Crystal	Space group	Case	Theory	Volume [Å³ per atom]	measured
Na3Ag3As2	No. 166	-	r2SCAN	23.1	-
Sc2Rh4CdAl	No. 123	-	r2SCAN	15.5	-
C4H2N4S4	C2/c	at 4.5 GPa	LDA	11.2	C4H2N4S4 (C2/c) at ambient pressure: volume 15.05 Å³/atom (291 K, diffraction)
Rh	-	-	PBEsol	13.5	volume 13.75 Å³/atom (diffraction)